Computed values

MgCu2-type ThRu2 (under biaxial strain of -1% in the (001) plane) was studied in CHGNet 0.3.0 (machine-learned potential) (remark: without LO-TO splitting), where its maximum zone-center phonon frequency (no LO-TO splitting) equals 40 cm⁻¹. Within PET-OMAD-S (machine-learned potential), indium gallium selenide (InGaSe2) in P4/mmm, tetragonal (under biaxial strain of +3% in the (001) plane) is found to have an elastic strain energy of 10.09 meV atom⁻¹ and an average in-plane stress (σ_xx + σ_yy)/2 (tensile > 0) of 2.273 GPa. lead strontium zirconium oxide (PbSrZr2O6) in Amm2, orthorhombic (lattice fixed to that of BaSrZr2O6) was studied in HSE06@PBE, where its calculated energy band gap equals 4.91 eV. SnGeSi4N8 in Pm, monoclinic (uniaxially strained by -3% along [001]) was studied in SevenNet-0 (machine-learned potential), where its cell volume per atom equals 11.7 Å3/atom. Within DFT (LDA), intermetallic MoRu2Al in Fm-3m, cubic (remark: without LO-TO splitting) is found to have a maximum zone-center phonon frequency (no LO-TO splitting) of 322 cm⁻¹. Within HSE06@PBE, sodalite-type Ca4Al6O13 is found to have a calculated lowest direct band-gap energy E_dir of 5.494 eV. Experiment gives unstrained Tl3AsS3 (R3m) a highest zone-centre phonon of 357 cm⁻¹ (powder, 77 K, infrared absorption). Tl3AsS3 in R3m, rhombohedral (under biaxial strain of +2% in the (11-20) plane) was studied in DFT (PBEsol) (remark: without LO-TO splitting), where its maximum zone-center phonon frequency (no LO-TO splitting) equals 342 cm⁻¹. Within DFT (PBE), Al4Sb3As in Amm2, orthorhombic ((001)-plane biaxial strain: +1.6%, cell clamped out of plane) is found to have an elastic strain energy of 5.153 meV atom⁻¹ and an average in-plane stress (σ_xx + σ_yy)/2 (tensile > 0) of 1.786 GPa. As measured, unstrained Ni2CuSn (Fm-3m) has a volume of 13.05 Å³/atom (diffraction). Within PET-MAD-S 1.6 (machine-learned potential), intermetallic Ni2CuSn in Ama2, orthorhombic (under biaxial strain of -1.2% in the (001) plane) is found to have a cell volume per atom of 12.8 Å3/atom. Measurements on EuTiO3 (I4/mcm) find a saturation moment per atom of 1.346 μB (perovskite, slightly tetragonal at low temperature, powder, SQUID magnetometry). EuTiO3 in I4/mcm was studied in DFT (LDA), where its magnetic moment equals 1.36 μ_B/atom. Experimentally, GaAs (F-43m) has a bulk modulus of 74.66 GPa (298 K, isothermal). Within DFT (PBEsol), zinc-blende GaAs in F-43m, cubic is found to have a compression modulus of 71 GPa. Within DFT (PBE), YScN2 in P4/mmm is found to have a compression modulus of 174 GPa. yttrium lead tin oxide (Y2PbSnO6) in R-3, rhombohedral (lattice fixed to that of La2PbSnO6) was studied in HSEsol, where its calculated lowest direct band-gap energy E_dir equals 4.031 eV. Within DFT (LDA), beryllium gold sulfide (BeAu4S6) in R-3m, rhombohedral is found to have a cell volume per atom of 21.4 Å3/atom. Within rigid-ion Morse (force field), CaZn3O4 in R3m (-3.6% uniaxial strain along [11-20], other dimensions held) is found to have an elastic strain energy of -9.822 meV atom⁻¹ and a uniaxial stress (+ tensile, − compressive) of 2.686 GPa. Within DFT (PBE), titanium chromium germanide (TiCr2Ge6) in C222, orthorhombic (under biaxial strain of -4.5% in the (001) plane) (remark: doubtful) is found to have a density of states N(E) averaged over approximately E_F ± 0.2 eV of 0.333 states/eV per atom and a spin polarisation near the Fermi level of -38.38 %. zirconium hafnium nitride (Zr2HfN3) in P-3m1, trigonal (lattice fixed to that of Zr2TiN3) was studied in DFT (r2SCAN), where its density of states N(E) averaged over approximately E_F ± 0.2 eV equals 0.280 states/eV per atom. Within PET-MAD-S 1.6+D3(BJ) (machine-learned potential), lithium copper bromide (LiCuBr2) in P-4m2, tetragonal (under biaxial strain of -1.5% in the (001) plane) is found to have a cell volume per atom of 22.3 Å3/atom. Hf3Ti3C4 in P3m1 was studied in MACE-MPA-0 (machine-learned potential), where its cell volume per atom equals 14.0 Å3/atom. As measured, unstrained Cu (Fm-3m) has a volume of 11.50 Å³/atom (diffraction). Within DFT (PBE), fcc Cu (uniaxially strained by +0.8% along [110]) is found to have a cell volume per atom of 12.1 Å3/atom. Within DFT (LDA), molybdenum tungsten oxide (MoWO5) in I4mm, tetragonal is found to have a density of states N(E) averaged over approximately E_F ± 0.2 eV of 0.414 states/eV per atom. SbB5N6 in R32, rhombohedral was studied in PBE+D3(BJ), where its calculated density equals 3.447 g/cc, its average nearest-neighbor distance equals 1.528 Å, its a equals 4.686 Å, its lattice constant c equals 19.74 Å and its Sb-site bond length averaged over the 3 nearest neighbours equals 2.072 Å. W2CSi in R-3m, rhombohedral (under an applied pressure of 4.5 GPa) was studied in DFT (r2SCAN), where its density of states N(E) averaged over approximately E_F ± 0.2 eV equals 0.492 states/eV per atom and its Fermi-surface average of v_F equals 5.351 10⁵ m/s. Within r2SCAN+SOC, AgInTcCl6 in R3 is found to have a calculated energy band gap of 0.00 eV.